Simulation summary

r2SCAN+rVV10 predicts that O4Sn3 [P21/c] has a calculated minimum direct band gap of 2.370 eV.

rev-vdW-DF2 gives ordered SnTe0.125Se0.875 [Cm] (at the lattice parameters of Sn8TeS7) a calculated minimum direct band gap of 0.433 eV.

As measured, unstrained O2Ti (brookite, Pbca) has a band gap of 3.2 eV. DFT (LDA) gives brookite O2Ti ([001], [010] shear strain component = +1.12%) a calculated minimum direct band gap of 2.144 eV.

r2SCAN0 predicts that H4Si [C2/c] (under an applied pressure of 4 GPa) has a calculated minimum direct band gap of 7.883 eV.

MN12-SX predicts that Na2PdI6 [R-3] has a calculated minimum direct band gap of 1.412 eV.

PBEsol+D3(BJ) gives C34H20F4O2 [P-1] (under an applied pressure of 4.5 GPa) a calculated minimum direct band gap of 0.921 eV.

r2SCAN+D4 predicts that C4H12Si [Pnma] (under an applied pressure of 2 GPa) has a calculated minimum direct band gap of 6.719 eV.

revPBE0 predicts that GaLi2ScSe2Te2 [P1] has a calculated minimum direct band gap of 2.800 eV.

DFT-HSE06 gives LiO6Pb2Sc [R3] a calculated minimum direct band gap of 2.248 eV.

DFT-r2SCAN predicts that BiO6Sr2Ta [Amm2] (at the lattice parameters of Ba2BiTaO6) has a calculated minimum direct band gap of 1.981 eV.

LAK predicts that PtSSe3Sn [Pm] has a calculated minimum direct band gap of 1.438 eV.

In experiments on unstrained O2Si (P42/mnm), the optical gap is 8.75 eV (single crystal, 290 K, optical absorption threshold). DFT-HSE06 gives moganite (O2Si) (+1.6% (010) biaxial strain) a calculated minimum direct band gap of 7.853 eV.

PBEsol+D3(BJ) predicts that O7P4Se [P-1] (under an applied pressure of 8 GPa) has a calculated minimum direct band gap of 2.705 eV.

Measurements on TeZn (P63mc) find a band gap of 2.3 eV (nanostructure, micro-photoluminescence of single nanowires at room temperature). DFT (LDA) predicts that wurtzite TeZn has a calculated minimum direct band gap of 0.966 eV.

DFT-r2SCAN gives CaO3Pd [P63/mmc] (under an applied pressure of 8 GPa) a calculated minimum direct band gap of 1.888 eV.

HISS gives C3H5P3O8 [Cmc21] a calculated minimum direct band gap of 7.524 eV.

DFT-PBEsol gives AgAlSiTe4 [I-4] (ε = +2.4% along [001], all other strain components zero) a calculated minimum direct band gap of 1.434 eV.

DFT (LDA) gives KBrI6 [R-3m] (remark: doubtful: it relaxed to a cell whose proportions differ from the given one's by over 8%) a calculated minimum direct band gap of 0.962 eV.

HSE06+D3 gives C6H3Cl3 [C2/c] ((001) in-plane biaxial strain of -2.4%, no out-of-plane cell relaxation) a calculated minimum direct band gap of 4.792 eV, a strain energy per atom of 1.225 meV per atom and an avg. in-plane stress (+ = tension) of -0.601 GPa.

evGW0@r2SCAN predicts that CTe2 [Pbcn] (at 1 GPa) has a calculated minimum direct band gap of 1.609 eV.

DFT-HSE06 predicts that CdO4PbZn [P2/m] (at the lattice parameters of CdZnSnO4) has a calculated minimum direct band gap of 1.600 eV and a median photon energy hν for optical transitions of 8.413 eV.

PBE0-1/3 predicts that ordered Mg0.5Hg0.25Zn0.25Se0.75S0.25 [Cm] has a calculated minimum direct band gap of 3.397 eV.

DSH gives AsMgP [C222] a calculated minimum direct band gap of 1.810 eV and a median photon energy hν for optical transitions of 4.880 eV.

DFT-HSE06 predicts that GeH4 [C2/c] has a calculated minimum direct band gap of 2.328 eV and a median photon energy hν for optical transitions of 6.366 eV.